Formula, Space group, Case, Functional, Volume per atom [A^3/atom], expt.
CaGeTe₂, No. 74, -, DFT (PBEsol), 28.7, -
SrMgAg₂Au₃, No. 5, -, HSE12s, 20.8, -
Ba₅N₄, No. 64, -, r2SCAN meta-GGA, 22.6, -
α-Ga2O3, R-3c, -2.4% biaxial strain in the (10-10) plane, r2SCAN meta-GGA, 9.4, "unstrained Ga2O3 (C2/m): volume 10.44 Å³/atom (273 K, diffraction)"
Mn₂CoInN, No. 123, ε_biax = +1% in the (001) plane, PET-OMat-S (machine-learned potential), 11.9, -
MgSnZn₂O₄, No. 10, -, DFT (PBEsol), 11.5, -
PdNiSn4, P4/mmm, -, SOGGA, 20.8, -
LiPAsN, No. 24, -, r2SCAN meta-GGA, 14.4, -
Nb2Co3Sn2, R3m, -, DFT (PBEsol), 15.4, -
ordered Ta₀.₅Nb₀.₅Al₃, No. 65, -, PET-OMAD-S (machine-learned potential), 15.6, -
PdCu₈, No. 139, [001] axis strained uniaxially by +1.2%, MEAM (force field), 11.9, -
MoPd₇, No. 139, ε_biax = -1.5% in the (100) plane, DFT (PBEsol), 14.4, -
Nb₂MoSe₄Te₂, No. 187, -, rev-vdW-DF2, 23.4, -
Ca4SbBr5, C2/m, -, HSE06 hybrid DFT, 34.2, -
SrCu, No. 166, ε_biax = +0.75% in the (0001) plane, r2SCAN meta-GGA, 31.5, -
Sr2BiTaO6, C2/m, -, SCAN, 14.7, -
Fe₂InS₂, No. 139, -, DFT (PBEsol), 16.4, -
W₄IrRh₃, No. 42, -, PET-OMat-S (machine-learned potential), 15.0, -
MoAlO₂, No. 166, -, DFT (PBEsol), 10.9, -
Ba₄Mg₄AsP₃O₂, No. 38, -, r2SCAN meta-GGA, 22.7, -
RhCo₃, No. 187, -, MACE-MPA-0 (machine-learned potential), 12.0, -
Ta₃Ti₂W₃, No. 71, -, EAM (force field), 17.1, -
BaPbSn2O6, R32, -, HSE06 hybrid DFT, 13.8, -
ordered CoIn₀.₁₂₅Ga₀.₁₂₅Al₀.₇₅, No. 69, -, MACE-MPA-0 (machine-learned potential), 12.1, -
Ca3Zn2As4, C2/m, -, r2SCAN meta-GGA, 22.2, -
MgCd₂Te₃, No. 8, "chemically ordered, Cm", DFT (PBEsol), 33.7, -
anti-rutile dititanium nitride, -, [001] axis strained uniaxially by -1.5%, HSE06 hybrid DFT, 12.0, unstrained Ti2N (P42/mnm): volume 12.37 Å³/atom (diffraction)
ordered Hf₀.₅Ti₀.₅Tl₂Al₃, No. 38, -, r2SCAN meta-GGA, 20.7, -
ZnAl2O4, Cmcm, -, rigid-ion Morse (force field), 8.4, ZnAl2O4 (Fd-3m): volume 9.46 Å³/atom (diffraction)
ordered AlP₀.₈As₀.₂, No. 166, -, HSE12s, 16.3, -
Ba₂LuRuO₆, No. 225, -, DFT (PBEsol), 13.9, volume 14.15 Å³/atom (diffraction)
Pb₂ZnSnS₄, No. 166, -, DFT-LDA, 21.7, -